Computed values

When MgMoO6RaSr in F-43m (lattice fixed to that of BaSrMgMoO6) is calculated with PBEsol, the theoretical smallest direct gap is 2.238 eV. We ran r2SCAN+D3(BJ) on HfSn2S6 in R-3 and found that its theoretical smallest direct gap is 1.352 eV. We ran GW (G0W0 from PBEsol) on F6SbTl in R-3m and found that its theoretical smallest direct gap is 8.185 eV. When ScAlN2 in I41/amd is calculated with HSE06, the theoretical smallest direct gap is 2.212 eV. When Cd2K2SnTe4 in C2/m is calculated with HSE06, the theoretical smallest direct gap is 1.716 eV, the shear modulus (Hill average) is 10.10 GPa, the Young's modulus (Hill average) is 25.88 GPa, the Poisson's ratio (Hill average) is 0.281, the longitudinal speed of sound in a polycrystal is 2.619 km/s and the transverse speed of sound in a polycrystal is 1.445 km/s. When AlAsIn3P3 in Pm is calculated with WC, the theoretical smallest direct gap is 0.703 eV. We ran HSE06 on Ca2Cl2Te in P-3m1 and found that its theoretical smallest direct gap is 4.077 eV. We ran DD-PBE0 on AlBa2O6Ta in Fm-3m (at a pressure of 5 GPa) and found that its theoretical smallest direct gap is 5.540 eV. When ordered HfS0.25Se1.75 in P3m1 is calculated with BEEF-vdW, the theoretical smallest direct gap is 1.298 eV. We ran r2SCAN0 on PbSSeSr in P4/mmm and found that its theoretical smallest direct gap is 2.280 eV. We ran GW (G0W0 from PBE) on AgLa2NaTe4 in P2/m and found that its theoretical smallest direct gap is 1.851 eV. When ordered Sn0.75Ge0.25S in Pm is calculated with DD-r2SCANH, the theoretical smallest direct gap is 1.659 eV. Experimentally, Sn0.75Ge0.25S (Pnma) has a smallest direct gap of 1.31 eV (nanostructure, diffuse reflectance).